First-principles data

Calculations on AlInN4Sc2 (P2/m, monoclinic) with PBEsol yield a calculated band gap of 1.35 eV.
When Cd2FN (alloy, Fm-3m) is measured, the optical gap is 2.48 eV (298 K, UV-vis diffuse reflectance). With LDA (VWN), we obtain for Cd2FN (P-3m1, trigonal) a calculated band gap of 0.00 eV.
Calculations on Se2TaTe2W (P3m1, trigonal) (external pressure of 2 GPa) with optB88-vdW yield a calculated band gap of 0.00 eV.
As measured, TiO2 (TiO2(B)) has a band gap of 3.0 eV (n-type). Calculations on titanium(IV) oxide (Pnma, orthorhombic) (+2.25% shear, axes [100] and [001]) with HSE06 yield a calculated band gap of 4.74 eV.
With r2SCAN, we obtain for Al3CoPt4 (P3m1, trigonal) a calculated band gap of 0.00 eV.
Calculations on AlIn3O6 (R3, rhombohedral) (-2.4% [0001] uniaxial strain) with r2SCAN yield a calculated band gap of 2.23 eV.
Calculations on Hf2O8SnZr (Pmm2, orthorhombic) with HSEsol yield a calculated band gap of 3.98 eV.
Calculations on GaAlBN3 (P3m1) (at 10 GPa) with LDA yield a calculated band gap of 2.74 eV.
Calculations on caesium peroxide (Immm, orthorhombic) (+2% (100) biaxial strain) with HSE06@PBE yield a calculated band gap of 3.43 eV.
With r2SCAN, we obtain for spinel In2MnO4 a calculated band gap of 0.98 eV.
Calculations on MnO6Sr2Ti (P4/mmm, tetragonal) (external pressure of 4 GPa) with PBE (remark: not the ground state) yield a calculated band gap of 0.00 eV.
With WC, we obtain for L10 PdZn a calculated band gap of 0.00 eV.